Simulation summary

Crystal  Space group  Case  measured  Method  Remark  Result
CaIn2P2  R-3m  -  -  PBEsol on HSE06 bands+SOC  doubtful  hole mobility at 300 K (in the basal plane) 137.6 cm²/(V s)
Cr2S3Se  P3m1  at 6 GPa  -  PET-MAD-S 1.6+D3(BJ) (machine-learned potential)  -  volume 15 Å³ per atom
rhombohedral TaBi2NaO6  R3  under biaxial strain of +3% in the (10-10) plane  -  DFT-HSE06  -  theoretical smallest direct gap 4.288 eV
CoPd3Si8  Cmmm  on the lattice of CoNi3Si8  -  DFT-HSE06  -  density of states within about 0.4 eV of the Fermi level 0.082 states/eV per atom
CaLaS2  P4/mmm  -  -  PET-MAD-S 1.6 (machine-learned potential)  without LO-TO splitting  top optical phonon 267 cm⁻¹
tetragonal Ga6As5Sb  P-4m2  -  -  B3PW91  -  theoretical band gap 1.3 eV
Ti2ZnGe  I4/mmm  -  -  MACE-MPA-0 (machine-learned potential)  -  energy of formation -0.4 eV per atom
L12 Ni3Mn  Pm-3m  ε = +2% along [001], all other strain components zero  -  DFT-PBEsol  without LO-TO splitting  top optical phonon 291 cm⁻¹
tetragonal CdAs2  I4122  ε = -2.25% along [110], all other strain components zero  unstrained CdAs2 (tetragonal, I4122): band gap 1.0 eV  DD-r2SCANH  -  theoretical band gap 1.0 eV
trigonal Sn2Co2ZrLa  P-3m1  -  -  DFT-PBEsol  -  elastic constant C33 128.5 GPa; elastic constant C44 61.98 GPa; Poisson's ratio (Hill average) 0.260; longitudinal speed of sound in a polycrystal 4.715 km/s; transverse speed of sound in a polycrystal 2.687 km/s; elastic Debye temperature 325.1 K
tetragonal Cu2SrSiS4  I-42m  under biaxial strain of +3.6% in the (001) plane  unstrained Cu2SrSiS4 (P31): smallest direct gap 3.4 eV (powder, diffuse reflectance)  DFT-HSE06  -  theoretical smallest direct gap 2.325 eV; energy relative to the unstrained cell 12.09 meV/atom; mean in-plane stress, positive in tension 2.840 GPa
half-Heusler PtTiGe  -  under biaxial strain of +3% in the (110) plane  -  DFT-r2SCAN  -  energy relative to the unstrained cell 25.98 meV/atom; mean in-plane stress, positive in tension 7.552 GPa